Simulation summary

1. ordered CuS$_{0.5}$Se$_{0.5}$ (space group P3m1), at 15 GPa: PET-OMat-S (machine-learned potential) average volume per atom 16.1 A^3/atom
2. V2GeSi3 (space group C2): PET-OMat-S (machine-learned potential) average volume per atom 13.3 A^3/atom
3. PdPb$_{2}$ (space group I4/mcm), +0.5% biaxial strain in the (001) plane: r²SCAN average volume per atom 23.8 A^3/atom; vs experiment: unstrained PdPb2 (I4/mcm): volume = 22.95 Å³/atom (diffraction)
4. RuTiS4 (space group Cmmm), at 2.5 GPa: PET-OMat-S (machine-learned potential) average volume per atom 18.2 A^3/atom
5. L12 TiCo$_{3}$ (space group Pm$\bar{3}$m), at 16 GPa: GGA-PBEsol average volume per atom 10.4 A^3/atom; vs experiment: TiCo3 (Pm-3m) at ambient pressure: volume = 11.80 Å³/atom (diffraction)
6. MnP-type IrSi (space group Pnma), at 10 GPa: MACE-MPA-0 (machine-learned potential) average volume per atom 13.6 A^3/atom; vs experiment: IrSi (Pnma) at ambient pressure: volume = 13.99 Å³/atom (diffraction)
7. WSiC2 (space group P3m1): GGA-PBE average volume per atom 11.7 A^3/atom
8. NbMnFe$_{4}$ (space group P$\bar{6}$m2): MACE-MPA-0 (machine-learned potential) average volume per atom 12.6 A^3/atom
9. AlSc$_{2}$Ga$_{3}$N$_{6}$ (space group P3m1), +2% uniaxial strain along [0001]: MACE-MPA-0 (machine-learned potential) average volume per atom 10.2 A^3/atom
10. ordered In$_{0.4}$Ga$_{0.2}$Al$_{0.4}$P (space group R3m): r²SCAN average volume per atom 22.5 A^3/atom
11. Fe$_{3}$Pt$_{2}$Ni$_{3}$ (space group P4mm), -4.5% uniaxial strain along [110]: GGA-PBEsol average volume per atom 11.8 A^3/atom
12. Sn$_{2}$AsF (space group Pmn2$_{1}$), at 1.5 GPa: rev-vdW-DF2 average volume per atom 24.1 A^3/atom
13. Pb$_{5}$HgSTe$_{5}$ (space group Cm): GGA-PBEsol average volume per atom 38.0 A^3/atom
14. HfV$_{4}$C$_{3}$ (space group P6$_{3}$/mmc), +1% uniaxial strain along [0001]: r²SCAN average volume per atom 11.2 A^3/atom
15. ordered Cs$_{0.5}$Rb$_{0.5}$PbCl$_{3}$ (space group P4/mmm): PET-OMAD-S+D3(BJ) (machine-learned potential) average volume per atom 34.1 A^3/atom
16. MoSeTe (space group P3m1), at 2 GPa: LDA average volume per atom 21.2 A^3/atom
17. WC (space group Fm-3m): GGA-PBEsol average volume per atom 10.3 A^3/atom; vs experiment: WC (P-6m2): volume = 10.38 Å³/atom (diffraction)
18. FePt2Ni9 (space group P4/mmm): GGA-PBE average volume per atom 11.8 A^3/atom
19. NaTmO$_{2}$ (space group I4$_{1}$/amd): GGA-PBE average volume per atom 13.5 A^3/atom
20. BaSb$_{2}$ (space group C2/m): GGA-PBEsol average volume per atom 35.3 A^3/atom; vs experiment: BaSb2 (P21/m): volume = 34.73 Å³/atom (293 K, diffraction)
21. GdCoAgB2 (space group I-4m2): GGA-PBEsol average volume per atom 12.5 A^3/atom
22. RbLaPb$_{2}$O$_{6}$ (space group P4/mmm): MACE-MPA-0 (machine-learned potential) average volume per atom 15.7 A^3/atom
23. Ni3Cu3Sn2 (space group R-3m), at 7.5 GPa: MACE-MPA-0 (machine-learned potential) average volume per atom 13.0 A^3/atom
24. MoGa$_{2}$B$_{2}$ (space group Imm2): PET-OMat-S (machine-learned potential) average volume per atom 12.6 A^3/atom